compound  space group  system  lab value  functional  result
CoNi3Si8  Pmmm  Fe substituting for Ni (site 1 of 2), 1 in 6  -  DFT-PBE  a-axis length 3.797 angstrom; length of lattice vector b 5.406 angstrom; unit cell dimension c 7.636 angstrom; mean distance between the dopant and its 8 nearest neighbours 2.314 angstrom; relative change in mean atomic volume -0.852 %
Si7Ge  Cm  Al substituting for Si (site 5 of 7), 3.57% Al  -  DFT-r2SCAN  a-axis length 14.43 angstrom; length of lattice vector b 3.864 angstrom; unit cell dimension c 6.650 angstrom; mean distance between the dopant and its 4 nearest neighbours 2.424 angstrom; relative change in mean atomic volume 0.819 %
Pd2Si  P31m  -  -  DFT-PBEsol  a-axis length 6.455 angstrom; unit cell dimension c 3.464 angstrom
AgCl  P63mc  -  AgCl (Fm-3m): density 5.56 g/cm³ (single crystal, 293 K)  DFT-PBEsol  a-axis length 4.200 angstrom; unit cell dimension c 6.685 angstrom; mass per unit volume 4.660 g/cc; average nearest-neighbor distance ⟨d_NN⟩ 2.545 angstrom; shortest interatomic distance d_min 2.545 angstrom
Pb2SeTe  R-3m  -  -  DFT-PBEsol  a-axis length 4.438 angstrom; unit cell dimension c 21.68 angstrom
plumbous iodide (PbI2)  P63mc, No. 186  -  c = 13.958 Å (4-layer polytype); PbI2 (P-3m1): density 6.2 g/cm³ (300 K)  PBE+D3(BJ)  a-axis length 4.556 angstrom; unit cell dimension c 27.96 angstrom; mass per unit volume 6.090 g/cc; average nearest-neighbor distance ⟨d_NN⟩ 3.240 angstrom; avg. interlayer spacing 6.991 angstrom
ZnSiAs2  R3m  -  -  DFT-PBE  a-axis length 4.005 angstrom; unit cell dimension c 19.48 angstrom
pyrite-type platinum dibismuthide  Pa-3, No. 205  silver incorporated on the platinum sublattice (AgPt), 12.5% Ag  -  DFT-r2SCAN  a-axis length 6.801 angstrom; mean distance between the dopant and its 6 nearest neighbours 2.887 angstrom; relative change in mean atomic volume 1.366 %
Ca2 Pb3 Sn3  P-4m2, No. 115  -  -  DFT-PBE  a-axis length 4.878 angstrom; unit cell dimension c 9.746 angstrom; mass per unit volume 7.575 g/cc; average nearest-neighbor distance ⟨d_NN⟩ 3.433 angstrom; mean nearest-neighbour (NN) distance of tin for a coordination number of 12 3.444 angstrom
TiZrCN  R3m  -  -  DFT-r2SCAN  a-axis length 3.171 angstrom; unit cell dimension c 15.49 angstrom
ScSnSe2I  I-4m2  Li substituting for Sn, 1 in 5  -  DFT-PBE  a-axis length 4.464 angstrom; unit cell dimension c 16.58 angstrom; mean distance between the dopant and its 6 nearest neighbours 2.993 angstrom; relative change in mean atomic volume -3.474 %
Al1 Ga1 In4 P6  Pm, No. 6  -  -  DFT-PBE  a-axis length 7.116 angstrom; length of lattice vector b 4.100 angstrom; unit cell dimension c 10.05 angstrom
2D layered caesium antimony iodide  -  -  a = 8.435, c = 10.39 Å (diffraction)  DFT-r2SCAN  a-axis length 8.536 angstrom; unit cell dimension c 10.51 angstrom; mass per unit volume 4.470 g/cc; average nearest-neighbor distance ⟨d_NN⟩ 3.241 angstrom; mean nearest-neighbour (NN) distance of antimony for a coordination number of 6 3.025 angstrom
Mo3 Si3 W2  C2/c, No. 15  germanium incorporated on the silicon sublattice (GeSi) (next to 4 Mo, 2 Si and 4 W), 1 in 12  -  DFT-r2SCAN  a-axis length 10.83 angstrom; length of lattice vector b 9.664 angstrom; unit cell dimension c 4.907 angstrom; mean distance between the dopant and its 10 nearest neighbours 2.593 angstrom; relative change in mean atomic volume 0.547 %
CdHgZn2S4  Cm  -  -  DFT-PBEsol  a-axis length 14.78 angstrom; length of lattice vector b 3.941 angstrom; unit cell dimension c 6.817 angstrom; mass per unit volume 5.393 g/cc; average nearest-neighbor distance ⟨d_NN⟩ 2.373 angstrom; cell angle beta (conventional cell) 117.5 degrees
RuCuAl4  P4/mmm  -  -  DFT-PBEsol  a-axis length 4.267 angstrom; unit cell dimension c 5.394 angstrom; mass per unit volume 4.608 g/cc; average nearest-neighbor distance ⟨d_NN⟩ 2.518 angstrom; mean nearest-neighbour (NN) distance of ruthenium for a coordination number of 10 2.551 angstrom
elemental sodium (Na)  Im-3m, No. 229  -  a = 4.29 Å (cubic), density 0.971 g/cm³ (at STP)  DFT-PBE  a-axis length 4.178 angstrom; mass per unit volume 1.047 g/cc; average nearest-neighbor distance ⟨d_NN⟩ 3.618 angstrom; mean nearest-neighbour (NN) distance of sodium for a coordination number of 8 3.618 angstrom
beta-Sn3N4  P63/m  Ga substituting for Sn, 1 in 12  -  DFT-r2SCAN  a-axis length 8.818 angstrom; unit cell dimension c 3.411 angstrom; mean distance between the dopant and its 4 nearest neighbours 1.939 angstrom; relative change in mean atomic volume -1.453 %
gamma-molybdenum monocarbide  -  -  a = 2.898, c = 2.809 Å (γ, hexagonal, possibly oxygen-stabilised)  DFT-PBE  a-axis length 2.918 angstrom; unit cell dimension c 2.826 angstrom
ordered Ge0.375Si0.625  Pmm2, No. 25  tin incorporated on the germanium sublattice (SnGe) (site 1 of 3), 1 in 12  -  DFT-PBEsol  a-axis length 3.922 angstrom; length of lattice vector b 3.935 angstrom; unit cell dimension c 11.10 angstrom; mean distance between the dopant and its 4 nearest neighbours 2.547 angstrom; relative change in mean atomic volume 1.429 %
Cd1 Cs1 Gd1 Te3  Cmcm, No. 63  bismuth incorporated on the tellurium sublattice (BiTe) (3-fold site), 1 in 18  -  DFT-PBEsol  a-axis length 4.465 angstrom; length of lattice vector b 16.82 angstrom; unit cell dimension c 11.68 angstrom; mean distance between the dopant and its 3 nearest neighbours 3.091 angstrom; relative change in mean atomic volume -0.245 %
C1 Hf1 N1 W1  P3m1, No. 156  sulfur incorporated on the nitrogen sublattice (SN), 25% S  -  DFT-PBEsol  a-axis length 3.014 angstrom; unit cell dimension c 5.898 angstrom; mean distance between the dopant and its 6 nearest neighbours 2.372 angstrom; relative change in mean atomic volume 5.471 %
GeSi4  R-3m  B substituting for Si (site 2 of 4), 1 in 24  -  DFT-PBE  a-axis length 3.867 angstrom; unit cell dimension c 47.45 angstrom; mean distance between the dopant and its 4 nearest neighbours 2.092 angstrom; relative change in mean atomic volume -3.030 %
CdSnPSb  R3m  S substituting for P, 1 in 7  -  DFT-PBEsol  a-axis length 4.360 angstrom; unit cell dimension c 21.48 angstrom; mean distance between the dopant and its 4 nearest neighbours 2.620 angstrom; relative change in mean atomic volume 0.574 %
orthorhombic lithium gallium diselenide  -  bromine incorporated on the selenium sublattice (BrSe) (site 1 of 2), 1 in 16  -  DFT-PBEsol  a-axis length 7.024 angstrom; length of lattice vector b 8.245 angstrom; unit cell dimension c 6.577 angstrom; mean distance between the dopant and its 4 nearest neighbours 2.648 angstrom; relative change in mean atomic volume 1.592 %
MgCdZn3Se5  Imm2  -  -  DFT-r2SCAN  a-axis length 4.096 angstrom; length of lattice vector b 4.097 angstrom; unit cell dimension c 29.28 angstrom; mass per unit volume 4.919 g/cc; average nearest-neighbor distance ⟨d_NN⟩ 2.493 angstrom; shortest interatomic distance d_min 2.464 angstrom
Al1 C4 Hf1 Zr2  Pmmm, No. 47  -  -  DFT-r2SCAN  a-axis length 3.274 angstrom; length of lattice vector b 4.612 angstrom; unit cell dimension c 6.509 angstrom
ordered In0.5Al0.5Sb  P-4m2, No. 115  nickel incorporated on the aluminum sublattice (NiAl), under -2.25% of biaxial strain in the (001) plane, 1 in 8  -  DFT-PBEsol  a-axis length 4.372 angstrom; unit cell dimension c 6.429 angstrom; mean distance between the dopant and its 4 nearest neighbours 2.426 angstrom; relative change in mean atomic volume -1.060 %
1T-titanium(IV) telluride  -  -  a = 3.764 Å (CdI2 type, X-ray diffraction), density 6.26 g/cm³ (CdI2 type, X-ray diffraction)  PBE+D3(BJ)  a-axis length 3.696 angstrom; unit cell dimension c 6.370 angstrom; mass per unit volume 6.677 g/cc; average nearest-neighbor distance ⟨d_NN⟩ 2.748 angstrom; avg. interlayer spacing 6.370 angstrom
CuPt-ordered In0.5Al0.5P  R3m, No. 160  tin incorporated on the indium sublattice (SnIn), 1 in 7  -  DFT-PBEsol  a-axis length 3.994 angstrom; unit cell dimension c 19.82 angstrom; mean distance between the dopant and its 4 nearest neighbours 2.529 angstrom; relative change in mean atomic volume 0.043 %
Mo1 O1 S1  P4/nmm, No. 129  -  -  PBE+D3(BJ)  a-axis length 3.220 angstrom; unit cell dimension c 7.792 angstrom; mass per unit volume 5.921 g/cc; average nearest-neighbor distance ⟨d_NN⟩ 2.249 angstrom; avg. interlayer spacing 7.792 angstrom
Al3 Zn2  C2/m, No. 12  indium incorporated on the zinc sublattice (InZn), 1 in 14  -  DFT-PBEsol  a-axis length 4.910 angstrom; length of lattice vector b 14.17 angstrom; unit cell dimension c 2.812 angstrom; mean distance between the dopant and its 12 nearest neighbours 2.905 angstrom; relative change in mean atomic volume 2.028 %